Calculated properties

compound	symmetry	expt.	method	result
BaHgSe2	I4/mcm	BaHgSe2 (Pmc21): volume 30.76 Å³/atom (153 K, diffraction)	r2SCAN+rVV10	volume 31.6 Å³ per atom
Li4MgO3(21-2) surface	P2/c	-	r2SCAN meta-GGA	adsorption energy of whole H2 in r2SCAN -0.06 eV